Computed values

DFT (r2SCAN) predicts that LiScRh2 (Fm-3m, #225) has a formation enthalpy of -0.61 eV atom⁻¹. the Wannier-Mott model (on r²SCAN's masses and permittivity) predicts that Ag2GeS3 (Cmc21, #36) has a Wannier exciton Bohr radius aX of 28.1 Å and a Wannier-Mott exciton binding energy of 0.037 eV. DFT (r2SCAN) predicts that SrPdN (P63/mmc, #194) has a volumetric mass density of 6.83 g cm⁻³ and a total density of states (TDOS) at EF of 0.282 per eV per atom. r²SCAN+rVV10 gives KLuZnPo3 (Cmcm) a volumetric mass density of 7.46 g cm⁻³, an energy relative to competing phases of -10 meV per atom and a cohesive energy of 3.38 eV atom⁻¹. r²SCAN, harmonic gives chalcopyrite CaGeN2 a frequency of the lowest-lying optic mode at the Brillouin-zone centre (r²SCAN, imaginary taken as negative) of 145 1/cm, a r2SCAN wavenumber of the highest optical mode at Γ excluding the non-analytical term of 785 1/cm, a lowest cell-doubling phonon frequency (r2SCAN, negative if imaginary) of -39 1/cm, a frequency of the most unstable phonon mode from r2SCAN (negative, or 0 if all modes are stable) of -39 1/cm and a highest phonon frequency calculated with r2SCAN of 822 1/cm. rev-vdW-DF2 gives Pb3As2 (R-3m, #166) a formation enthalpy of -0.03 eV atom⁻¹. Experimentally, ZrO2 (P42/nmc) has a volume of 11.16 Å³/atom (diffraction). DFT (r2SCAN) predicts that ZrO2 (P42/nmc) has an atomic volume of 11.3 Å³/atom. DFT (r2SCAN) predicts that AgPo2 (Pa-3, #205) has a formation enthalpy of 0.04 eV atom⁻¹. DFT (PBEsol) gives TlTa(BO3)2 (R-3, #148) an atomic volume of 13.1 Å³/atom. DFT (r2SCAN) predicts that CaHg2Cd3 (P6/mmm, #191) has an atomic volume of 24.4 Å³/atom. DFT (r2SCAN) gives CaTiO3 (R3c, #161) an energy relative to competing phases of 10 meV per atom. an independent-particle absorption spectrum (r²SCAN+rVV10, shifted to HSE06's gap) gives LiBaBS3 (P21/c, #14) a birefringence value (Δn) at λ = 589 nm of 0.251, a n at 589 nm of 2.23 and a calculated energy of the absorption threshold above the fundamental gap of 0.78 eV.